First-principles data

Ti3Sn8 (space group Pmmm) by r2SCAN → density 6.62 g/cm³, cohesive energy 3.59 eV/atom, states at Fermi level 0.552 per eV per atom
L21 Co2FeGe by revTPSS → largest atomic moment 2.91 μB, magnetisation 1.48 T, size of the spin polarisation at Fermi level 35 %, lead of parallel spins over the best other order 108 meV per magnetic atom; vs observed: saturation moment per atom 1.42 μB (polycrystal, saturation magnetisation at 5 K)